{"compound": "LaP2O4I", "space_group": "P4/mmm", "method": "hybrid DFT (HSE06)", "calculated band gap [eV]": 0.00}
{"compound": "AgCu2Ga", "space_group": "P-6m2", "system": "on the lattice of AgCu2Al", "method": "DFT (r2SCAN)", "calculated band gap [eV]": 0.00}
{"compound": "Sb4O2S2TeSe", "space_group": "Cm, monoclinic", "method": "DD-RSH-CAM", "calculated band gap [eV]": 1.29}
{"compound": "AgCuHgSnS4", "space_group": "I-4, tetragonal", "system": "biaxial ε_∥ = +1%, (100) plane", "method": "DFT (r2SCAN)", "calculated band gap [eV]": 0.00}
{"compound": "MgPd2Cd3", "space_group": "P6/mmm", "method": "MGGAC", "calculated band gap [eV]": 0.00}
{"compound": "ZnHfN2", "space_group": "I-42d, tetragonal", "system": "+2.4% (001) biaxial strain, out-of-plane dimension fixed", "method": "HSEsol", "calculated band gap [eV]": 3.26}
{"compound": "La2Pd2GeAs", "space_group": "P-6m2, hexagonal", "system": "pressure: 1 GPa", "method": "hybrid DFT (HSE06)", "calculated band gap [eV]": 0.00}
{"compound": "ordered Ga0.25Al0.75P", "space_group": "P3m1, trigonal", "system": "keeping the GaAl3As4 lattice", "method": "DD-PBE0", "calculated band gap [eV]": 2.18}
{"compound": "strontium telluride", "space_group": "P6_3/mmc, hexagonal", "system": "uniaxially strained by +2.4% along [11-20]", "method": "vdW-DF-cx", "calculated band gap [eV]": 1.89, "experiment": "unstrained SrTe (Fm-3m): smallest direct gap 3.6 eV (optical spectroscopy)"}
{"compound": "TaCoGe", "space_group": "P4/nmm", "system": "+0.75% uniaxial strain along [001]", "method": "DFT-PBEsol", "calculated band gap [eV]": 0.00}
{"compound": "ordered Ge0.25Si0.75C", "space_group": "P-4m2, tetragonal", "system": "uniaxially strained by +3% along [001], zero transverse strain", "method": "TASK", "calculated band gap [eV]": 1.87}
{"compound": "ordered In0.5Al0.5GaPBi", "space_group": "Amm2, orthorhombic", "method": "optB86b-vdW", "calculated band gap [eV]": 0.00}
{"compound": "In3Ga2AsBi4", "space_group": "R3m", "method": "r2SCAN+rVV10", "calculated band gap [eV]": 0.00}
{"compound": "SnPbGe7Si", "space_group": "Cm, monoclinic", "method": "LDA+SOC", "calculated band gap [eV]": 0.00}
{"compound": "Rb2PtSe2", "space_group": "Immm, orthorhombic", "method": "B3LYP", "calculated band gap [eV]": 2.34}
{"compound": "Ti2HfVGe2", "space_group": "P-4m2, tetragonal", "method": "DFT (LDA)", "calculated band gap [eV]": 0.00}
{"compound": "SnZr2Se3S3", "space_group": "P1, triclinic", "method": "HISS", "calculated band gap [eV]": 1.06}
{"compound": "molybdenum mononitride", "space_group": "P6_3/mmc, hexagonal", "system": "biaxial ε_∥ = -2.4%, (11-20) plane", "method": "hybrid DFT (HSE06)", "calculated band gap [eV]": 0.00, "experiment": "unstrained MoN (hexagonal, ordered, P63mc): band gap 0 eV (a metal, no gap)"}
{"compound": "Hf3ScTi4As4", "space_group": "I4mm, tetragonal", "method": "v2-sregTM", "calculated band gap [eV]": 0.00}
{"compound": "NaLuO2", "space_group": "P63/mmc", "system": "at 2 GPa", "method": "optB86b-vdW", "calculated band gap [eV]": 3.67}
{"compound": "TiIrGe", "space_group": "F-43m, cubic", "method": "HISS+SOC", "calculated band gap [eV]": 0.00, "experiment": "TiIrGe (Pnma): band gap 0 eV (a metal, no gap)"}
{"compound": "Zr2Pt3Al", "space_group": "R-3m, rhombohedral", "method": "DFT-PBEsol", "calculated band gap [eV]": 0.00}
{"compound": "ZrSiNbN3", "space_group": "P3m1", "method": "HSE12s", "calculated band gap [eV]": 0.00}
{"compound": "K4Pb2BiSb3", "space_group": "Cm, monoclinic", "method": "hybrid DFT (HSE06)", "calculated band gap [eV]": 0.49}
{"compound": "Sc2RuIn", "space_group": "P4/mmm", "system": "at 1.5 GPa", "method": "hybrid DFT (HSE06)", "calculated band gap [eV]": 0.00}
{"compound": "In2AlGaSe4", "space_group": "P1", "system": "+0.8% biaxial strain in the (001) plane", "method": "optB88-vdW", "calculated band gap [eV]": 0.52}
{"compound": "NbMnRuIr", "space_group": "F-43m, cubic", "system": "biaxial ε_∥ = -0.5%, (111) plane", "method": "PBEsol+DMFT", "calculated band gap [eV]": 0.00}
{"compound": "SrCdSn2O6", "space_group": "R3, rhombohedral", "method": "DFT-PBEsol", "calculated band gap [eV]": 1.66}
{"compound": "LaAu2Zn2", "space_group": "I4/mmm", "system": "+1.5% uniaxial strain along [001], other dimensions held", "method": "r2SCAN+SOC", "calculated band gap [eV]": 0.00}
{"compound": "ordered GaP0.25As0.75", "space_group": "Pm, monoclinic", "method": "r2SCAN0", "calculated band gap [eV]": 2.44, "experiment": "GaP0.25As0.75 (alloy, F-43m): band gap 1.72 eV (film, photoluminescence)"}
{"compound": "BaNiO3", "space_group": "P63mc", "system": "+3% uniaxial strain along [11-20]", "method": "optB86b-vdW", "calculated band gap [eV]": 1.15}
{"compound": "NiAgC4N4", "space_group": "Cmcm, orthorhombic", "method": "rVV10", "remark": "doubtful: the gap is so narrow that the bands may be crossed or inverted", "calculated band gap [eV]": 0.03}